DFT results

revTPSS predicts that LiNbO3-type MgSiO3 (external pressure of 1.5 GPa) has an average volume per atom of 8 A^3/atom. In experiments on MgSiO3 (Pbca) at ambient pressure, the volume is 10.43 Å³/atom (diffraction).

HISS predicts that Ba2Ac2O4IBr in Amm2, #38 has a theoretical E_gap of 4.9 eV.

r²SCAN predicts that Sc4Se3STe2 in C2, #5 (-2% biaxial strain parallel to (010)) has an ε_s of 20.

HSE gives LaInSeS in Pm, #6 an E_f of -1.5 eV atom⁻¹.

HSE06+BSE predicts that Rb4HCl3 in Cmmm, #65 has a lowest direct exciton binding energy of 1.502 eV, an E_X (lowest bright state) of 3.414 eV and a n(589 nm) with excitonic effects of 1.793.

r²SCAN gives MgZnSe2 in Pmn21 a one-third of the trace of the high-frequency dielectric tensor of 5.052 and an isotropically averaged refractive index n(λ → ∞) of 2.248.

PET-OMat-S (machine-learned potential) predicts that HfCu4Al3 in P4/mmm, #123 has a G_VRH of 51.79 GPa, an E_Hill of 136.5 GPa, an elastic stiffness coefficient c11 of 211.4 GPa, an elastic stiffness coefficient c12 of 54.25 GPa, an elastic stiffness coefficient c13 of 109.3 GPa and an elastic stiffness coefficient c33 of 156.5 GPa.

PET-OMat-S (machine-learned potential) predicts that D03-ordered Fe3Al (ε_biax = +3.6% in the (111) plane, all other strains zero) has a total energy per atom referenced to zero strain of 30.65 meV per atom and a mean in-plane normal stress in the tension-positive convention of 10.83 GPa.